Formula  Space group  System  Theory  Remark  Result  measured
Ir5Pt  P4/mmm, tetragonal  -  r2SCAN  -  unit-cell parameter a 2.730 Å; c lattice constant 11.65 Å; crystal density 22.11 g/cm³; avg. NN distance rNN 2.703 Å  -
HfS3  P21/m  -3% uniaxial strain along [100]  HSE06+D3  -  unit-cell parameter a 4.926 Å; b-axis lattice constant 3.592 Å; c lattice constant 9.161 Å; crystal density 5.664 g/cm³; avg. NN distance rNN 2.315 Å; minimum first-shell distance around S 2.053 Å  HfS3 (monoclinic ZrSe3-type, P21/m): a = 5.114, b = 3.608, c = 8.974 Å (powder XRD, on the paper's own axes); unstrained HfS3 (P21/m): density 5.7 g/cm³
FeCoRuGe  P3m1, trigonal  P3m1 configuration, 33% heteroatomic pairs  r2SCAN  -  unit-cell parameter a 4.131 Å; c lattice constant 10.14 Å; crystal density 9.591 g/cm³; avg. NN distance rNN 2.476 Å  -
Hg4Se3Te  R3m, rhombohedral  biaxial ε∥ = -2%, (0001) plane  r2SCAN  -  unit-cell parameter a 4.360 Å; c lattice constant 44.36 Å; crystal density 7.958 g/cm³; avg. NN distance rNN 2.679 Å; minimum first-shell distance around Hg 2.642 Å; longest Hg–X distance (X = first-shell neighbor) 2.822 Å  -
MgCdHgS3  Imm2, orthorhombic  -  HSE06  -  unit-cell parameter a 4.132 Å; b-axis lattice constant 4.134 Å; c lattice constant 17.35 Å; crystal density 4.859 g/cm³; avg. NN distance rNN 2.504 Å  -
Pb2BiTaO6  C2/m, monoclinic  -  PBEsol  -  unit-cell parameter a 10.08 Å; b-axis lattice constant 5.872 Å; c lattice constant 6.089 Å; crystal density 10.05 g/cm³; avg. NN distance rNN 2.130 Å; interaxial angle β in the conventional cell 124.4 degrees  -
ScAgSe2  R-3m, rhombohedral  -  r2SCAN  -  unit-cell parameter a 3.930 Å; c lattice constant 19.75 Å; crystal density 5.859 g/cm³; avg. NN distance rNN 2.767 Å  ScAgSe2 (orthorhombic, AgErSe2 type, P212121): density 5.33 g/cm³ (X-ray density)
Ag4Mg5Tl  P4/mmm, tetragonal  biaxial ε∥ = +4.5%, (001) plane  r2SCAN  -  unit-cell parameter a 3.439 Å; c lattice constant 16.64 Å; crystal density 6.391 g/cm³; avg. NN distance rNN 2.920 Å; minimum first-shell distance around Mg 2.887 Å; longest Mg–X distance (X = first-shell neighbor) 3.439 Å  -
SrCu2SiTe4  I222  -  r2SCAN  -  unit-cell parameter a 7.024 Å; b-axis lattice constant 7.911 Å; c lattice constant 8.541 Å; crystal density 5.271 g/cm³; avg. NN distance rNN 2.623 Å  -
Fe6GaAl5  Cmmm  no spin  PBEsol  -  unit-cell parameter a 4.019 Å; b-axis lattice constant 12.05 Å; c lattice constant 5.682 Å; crystal density 6.510 g/cm³; avg. NN distance rNN 2.452 Å  -
Hg5SSeTe3  R3m, rhombohedral  biaxial ε∥ = +0.8%, (0001) plane  r2SCAN  -  unit-cell parameter a 4.548 Å; c lattice constant 54.86 Å; crystal density 7.587 g/cm³; avg. NN distance rNN 2.721 Å; minimum first-shell distance around Te 2.814 Å; longest Te–X distance (X = first-shell neighbor) 2.845 Å  -
BaCaNH  P63mc  +1.2% uniaxial strain along [0001]  HSE06  -  unit-cell parameter a 4.285 Å; c lattice constant 9.798 Å; crystal density 4.101 g/cm³; avg. NN distance rNN 2.428 Å; minimum first-shell distance around Ba 2.483 Å; strain averaged over the two transverse directions -0.221 %  -
HfSn4S8Se2  C2/m  -  r²SCAN+D3(BJ)  -  unit-cell parameter a 22.92 Å; b-axis lattice constant 3.675 Å; c lattice constant 8.701 Å; crystal density 4.994 g/cm³; avg. NN distance rNN 2.574 Å; interaxial angle β in the conventional cell 104.3 degrees  -
Sr2CoO3Cl  P4/nmm, tetragonal  in the ferromagnetic phase  r2SCAN  doubtful: the run may have ended in a false, metastable or unconverged electronic or spin state  unit-cell parameter a 3.830 Å; c lattice constant 14.76 Å; crystal density 4.873 g/cm³; avg. NN distance rNN 2.247 Å  Sr2CoO3Cl (P4/nmm): a = 3.903, c = 14.309 Å (diffraction)
MgZrPd2  Cmmm, orthorhombic  biaxial ε∥ = +4.5%, (100) plane  r2SCAN  -  unit-cell parameter a 6.349 Å; avg. NN distance rNN 2.856 Å; perpendicular strain ε⊥ along the (100) normal -4.799 %  -
Ge6SnSe8  R-3  -  r²SCAN+rVV10  -  unit-cell parameter a 9.190 Å; c lattice constant 15.91 Å; crystal density 5.077 g/cm³; avg. NN distance rNN 2.538 Å; minimum first-shell distance around Sn 2.724 Å; longest Sn–X distance (X = first-shell neighbor) 2.724 Å  -
ZnHg4Se2Te3  I-4m2, tetragonal  biaxial ε∥ = +1%, (001) plane  r2SCAN  -  unit-cell parameter a 4.522 Å; c lattice constant 31.24 Å; crystal density 7.324 g/cm³; avg. NN distance rNN 2.711 Å; minimum first-shell distance around Se 2.710 Å; longest Se–X distance (X = first-shell neighbor) 2.711 Å  -
Ta4MoSSe9  R3m, rhombohedral  -  r²SCAN+rVV10  -  unit-cell parameter a 3.413 Å; c lattice constant 96.33 Å; crystal density 8.011 g/cm³; avg. NN distance rNN 2.564 Å; minimum first-shell distance around S 2.474 Å; longest S–X distance (X = first-shell neighbor) 2.474 Å  -
Ge2Te3  P-31m, trigonal  -  r²SCAN+rVV10  -  unit-cell parameter a 6.944 Å; c lattice constant 7.074 Å; crystal density 5.936 g/cm³; avg. NN distance rNN 2.617 Å; minimum first-shell distance around Ge 2.413 Å; longest Ge–X distance (X = first-shell neighbor) 2.933 Å  -
WO3  P4/nmm  -  HSE06  -  unit-cell parameter a 5.299 Å; c lattice constant 3.957 Å; crystal density 6.929 g/cm³; avg. NN distance rNN 1.816 Å; minimum first-shell distance around W 1.739 Å; longest W–X distance (X = first-shell neighbor) 1.893 Å  a = 5.303, c = 3.935 Å (diffraction); WO3 (P21/c): density 7.16 g/cm³ (crystalline, approximate)
C2N2  Pbca, orthorhombic  biaxial ε∥ = -2%, (001) plane  HSE06+D3  -  unit-cell parameter a 6.020 Å; b-axis lattice constant 7.026 Å; c lattice constant 6.479 Å; crystal density 1.261 g/cm³; avg. NN distance rNN 1.153 Å; minimum first-shell distance around N 1.153 Å  -
Ta8BP3  P422, tetragonal  -  r2SCAN  -  unit-cell parameter a 5.937 Å; c lattice constant 5.108 Å; crystal density 14.31 g/cm³; avg. NN distance rNN 2.519 Å  -
HgCd4SeTe4  Cm, monoclinic  at 4.5 GPa  HSE06  -  unit-cell parameter a 23.14 Å; b-axis lattice constant 4.458 Å; c lattice constant 6.269 Å; crystal density 6.614 g/cm³; avg. NN distance rNN 2.687 Å; average nearest-neighbor distance at the 4-coordinate Cd site 2.719 Å  -
W2IrPt  Pmmm  -  r2SCAN  -  unit-cell parameter a 2.741 Å; b-axis lattice constant 4.028 Å; c lattice constant 5.485 Å; crystal density 20.70 g/cm³; avg. NN distance rNN 2.699 Å  -